Simulation summary

r²SCAN predicts that Y3Ni3InSb2 in Imm2 has an atomic volume of 22 Å³/atom.
r²SCAN gives Ti6O in P-31c an atomic volume of 15 Å³/atom. Experiment gives it a volume of 15.49 Å³/atom (diffraction).
r²SCAN predicts that cubic antiperovskite MgNi3C has an atomic volume of 11 Å³/atom.
r²SCAN predicts that PdGe2 in Fm-3m has an atomic volume of 18 Å³/atom.
r2SCAN+rVV10 predicts that CsNaY2In(O2)F9 in Amm2 has an atomic volume of 15 Å³/atom.
r2SCAN+rVV10 predicts that BeSiSe3 in Cm (no spin) has an atomic volume of 21 Å³/atom.
HSE predicts that La2MoO6 in I41/acd has an atomic volume of 15 Å³/atom. As measured, La2MoO6 (I-42m) has a volume of 14.85 Å³/atom (diffraction).
r²SCAN predicts that Sr3TeO6 in P21/c has an atomic volume of 15 Å³/atom. When Sr3TeO6 (P-1) is measured, the volume is 14.36 Å³/atom (296 K, diffraction).
rev-vdW-DF2 gives LaI2 in I4/mmm an atomic volume of 36 Å³/atom. As measured, it has a volume of 35.81 Å³/atom (diffraction).
r2SCAN+rVV10 predicts that Y3Au3Sb4 in I-43d has an atomic volume of 24 Å³/atom. Measurements on it find a volume of 23.66 Å³/atom (diffraction).
r2SCAN+U gives MnSnGeO6 in P42nm an atomic volume of 10 Å³/atom.
vdW-DF-cx gives β-GaSe in P63/mmc an atomic volume of 24 Å³/atom. In experiments on it, the volume is 24.13 Å³/atom (diffraction).
HSE gives Nb3O7F in Cm an atomic volume of 14 Å³/atom.
r²SCAN predicts that Cs4ZnGa2SnTe8 in Cc has an atomic volume of 41 Å³/atom.
r²SCAN predicts that AuGaO2 in R-3m has an atomic volume of 12 Å³/atom.
r2SCAN+rVV10 gives AgScS2 in I41md an atomic volume of 19 Å³/atom.
r²SCAN gives PtBe2Al in Fm-3m an atomic volume of 11 Å³/atom.
r²SCAN gives Cs2AlTiO3N in R3 an atomic volume of 18 Å³/atom.
HSE predicts that Ta2O3Br3 in Amm2 has an atomic volume of 29 Å³/atom.
r2SCANh gives TlTaO3 in Pm-3m an atomic volume of 13 Å³/atom.
r2SCAN+rVV10 gives Ba2SnO2S2 in I4/mmm an atomic volume of 21 Å³/atom.
r²SCAN predicts that CaThP2 in R-3m has an atomic volume of 26 Å³/atom.
r²SCAN predicts that HfNb2VC3N in P4/mmm has an atomic volume of 11 Å³/atom.
r²SCAN gives CaRhAl4As2 in R-3m an atomic volume of 20 Å³/atom.